According to LAK, Sc$_3$Co$_2$Ge$_3$ in Cmcm ((001)-plane biaxial strain: +2%) has a density of states within about 0.4 eV of the Fermi level of 0.596 states/eV per atom. According to MACE-MPA-0 (machine-learned potential), hafnium germanate in P$\bar{4}$m2 (remark: without LO-TO splitting) has a highest zone-center phonon of 708 cm-1. At the PET-OMat-S (machine-learned potential) level, TiCo2 in P63/mmc shows a volume of 12 Å³/atom. When TiCo2 (Fd-3m) is measured, the volume is 12.55 Å³/atom (diffraction). According to PBE+D3(BJ), AgInSSe in P3m1 (with the lattice vectors of AuInSSe) has a calculated band gap of 0.0 eV. At the SCAN level, Fe$_6$GaSn in P$\bar{6}$m2 (non-spin-polarized) (remark: doubtful: it includes the strain energy of another functional's geometry) shows an energy relative to the ferromagnetic start of 884.1 meV per Fe atom. According to PBE+D3(BJ), BiSe$_3$ in P4/mmm (remark: doubtful) has a density of states within about 0.2 eV of the Fermi level of 0.638 states/eV per atom and a mean Fermi velocity of 8.931 10⁵ m/s. At the DFT-r2SCAN level, AlGa$_2$N$_3$ in Cm shows a calculated band gap of 3.1 eV. As measured, AlGa2N3 (alloy, P63mc) has a band gap of 4.09 eV (film, photoluminescence peak). According to GW (G0W0 from PBEsol), Ga2AlPAs2 in I-4m2 (+2% biaxial strain in the (001) plane) has a calculated band gap of 1.5 eV. At the MACE-MPA-0 (machine-learned potential) level, cubic barium zirconate (uniaxially strained by +2% along [111]) shows a volume of 16 Å³/atom. Experiment gives unstrained BaZrO3 (Pm-3m) a volume of 14.73 Å³/atom (diffraction). At the PET-OMAD-S (machine-learned potential) level, CdHgIn2Al2O8 in Pm (-2.4% biaxial strain in the (001) plane) shows an energy relative to the unstrained cell of 10.58 meV/atom and a mean in-plane stress, positive in tension of -5.999 GPa. At the DFT-PBE level, HgZn$_2$SeTe$_2$ in P3m1 shows a volume of 29 Å³/atom. According to HSE06@PBE, GeSi3O8 in P3 (-1.5% uniaxial strain along [1-100]) has a calculated band gap of 6.7 eV.